Calculated properties

LaPdNi4 (Cmmm) by PBEsol => volume 15 Å³ per atom
Na3In3SeS5 (P31m), at 1.5 GPa by PBEsol => volume 21 Å³ per atom
tetragonal cesium palladium hydride Cs$_{2}$PdH$_{2}$ (No. 139) by PET-OMat-S (machine-learned potential) => volume 28 Å³ per atom
ZnCu2GeS2Te2 (#42), under 4 GPa pressure by PET-OMat-S (machine-learned potential) => volume 22 Å³ per atom
tetragonal Zr-Ta-Rh compound Zr$_{2}$Ta$_{2}$Rh (No. 139) by PET-OMAD-S (machine-learned potential) => volume 18 Å³ per atom
tetragonal Au-Ag-Sn compound AuAg$_{2}$Sn (No. 123) by r²SCAN => volume 19 Å³ per atom
tetragonal Cs$_{2}$CaI$_{2}$Cl$_{2}$ (No. 139) by PET-MAD-S 1.6 (machine-learned potential) => volume 47 Å³ per atom
rhombohedral molybdenum triboride (MoB$_{3}$) (No. 166) by vdW-DF3-opt2 => volume 9 Å³ per atom
cubic rubidium lithium scandium fluoride Rb$_{2}$LiScF$_{6}$ (No. 225) by PET-MAD-S 1.6 (machine-learned potential) => volume 14 Å³ per atom
AlGaN2 (R3m), +0.8% biaxial strain in the (0001) plane by PBEsol => volume 11 Å³ per atom
ramsdellite titanium(IV) oxide (No. 62) by PBEsol => volume 11 Å³ per atom [experimental value: volume 11.43 Å³/atom (diffraction)]
tetragonal zirconium indium silicide Zr$_{3}$In$_{2}$Si (No. 123) by r²SCAN => volume 21 Å³ per atom
Ca2LaTaO6 (C2/m) by HSE06 => volume 14 Å³ per atom
rhombohedral Ba-Ir compound BaIr (No. 166) by r²SCAN => volume 38 Å³ per atom
orthorhombic NaGeNO (No. 59) by PBEsol => volume 10 Å³ per atom
B2 MnPd (No. 221), -2% biaxial strain in the (110) plane by PET-OMat-S (machine-learned potential) (remark: not the ground state) => volume 15 Å³ per atom [experimental value: unstrained MnPd (Pm-3m): volume 15.63 Å³/atom (diffraction)]